Calculated properties

tetragonal MnGeAs2 (manganese germanium diarsenide) (I-42d); optB86b-vdW; lattice constant a: 5.780 Å; lattice constant c: 11.029 Å
orthorhombic Ta2NiS5 (tantalum nickel sulfide) (Cmcm); r2SCAN-L; lattice constant a: 3.439 Å; lattice constant b: 12.689 Å; lattice constant c: 15.189 Å [experimental value: a = 3.415, b = 12.146, c = 15.097 Å (orthorhombic, earlier experimental structure determination, on the paper's own axes)]
orthorhombic CeSi (cerium monosilicide) (Pnma); BEEF-vdW; lattice constant a: 8.252 Å; lattice constant b: 3.904 Å; lattice constant c: 5.932 Å [experimental value: a = 8.301, b = 3.966, c = 5.965 Å (295 K, neutron powder diffraction, on the paper's own axes)]
ErPO4 (I41/amd); vdW-DF3-opt2; lattice constant a: 6.840 Å; lattice constant c: 5.998 Å [experimental value: a = 6.863, c = 6.007 Å (zircon)]